Computed values

NbSiC₂ in P6₃mc, No. 186, (112̄0) surface plane, 8.0 Å thick / PET-OMAD-S (machine-learned potential) / surface energy 1.86 J/m2
bixbyite In₂O₃ in Ia3̄, No. 206, neutral In vacancy defect (site 2 of 2), 40 atoms per supercell / DFT-LDA / total spin magnetic moment of the cell 3 Bohr magnetons / largest local magnetic moment (spin contribution) 0.346 Bohr magnetons
MoSTe, sheet / DFT-LDA (remark: doubtful) / ionization energy 5.90 eV
dhcp Co, (0001) surface plane, 4.0 Å thick / r²SCAN (remark: doubtful: it includes the strain energy of another functional's geometry) / surface energy 2.20 J/m2 [measured: Co (Fm-3m): mean surface energy 1.95 J/m² (solid at melting point)]
cubic BAs in F-43m, (110) surface, 8.4 Å film / PET-MAD-S 1.6 (machine-learned potential) / surface energy 1.61 J/m2
WSiC₂ in P6₃mc, No. 186 / GGA-PBE / heat of formation 0.30 eV per atom
Y-Nb-Mo compound YNbMo₄ in F4̄3m, No. 216 / GGA-PBEsol / unit-cell edge length a 7.537 Å
MoGeSi in I4mm, neutral Ge vacancy, 27-atom cell / GGA-PBEsol / mean outward NN displacement Δr around the defect -0.022 Å / greatest distance moved by any host atom 0.185 Å
FeSe (iron selenide) in P4/nmm, No. 129, nanosheet, 1-layer slab / DFT-LDA (remark: doubtful) / electron work function 4.58 eV [measured: FeSe (P4/nmm): work function 5.05 eV (on the (001) face, by laser photoemission, on a cleaved crystal)]
Ti-Ta-Ru compound TiTaRu₂ in P4/mmm, No. 123, (110) surface plane, 8.7 Å thick / GGA-PBEsol / surface energy 2.54 J/m2
Al2NP in P3m1, (11-20) surface, 5.2 Å film / DFT-LDA / conduction band minimum below the vacuum level 4.08 eV
CuAu-ordered Ga₀.₅Al₀.₅As in P4̄m2, No. 115, Si at the As position, substituted fraction x = 1/16 / DFT-LDA / unit-cell edge length a 3.987 Å / length of lattice vector c 5.629 Å / average distance from the dopant site to its 4 nearest neighbors 2.392 Å / relative change in volume per atom 0.031 %
ordered Si₀.₇₅Ge₀.₂₅ in Cc, No. 9 / PET-OMAD-S (machine-learned potential) / heat of formation 0.12 eV per atom
Au-Cu-In-Sn compound Au₂Cu₂In₃Sn in P3m1, No. 156 / r2SCAN+D3(BJ)-ATM+SOC / DOS within ~0.4 eV of EF 0.372 states/eV per atom
In₃GaSe₃S in P3m1, No. 156, As at the Se position (site 2 of 3), substituted fraction x = 1/12 / PBE+D3(BJ) / unit-cell edge length a 3.943 Å / length of lattice vector c 15.98 Å / average distance from the dopant site to its 3 nearest neighbors 2.462 Å / relative change in volume per atom -0.699 %
Nb₆AlSiC₄ in P6̄m2, No. 187 / r²SCAN / DOS within ~0.4 eV of EF 0.363 states/eV per atom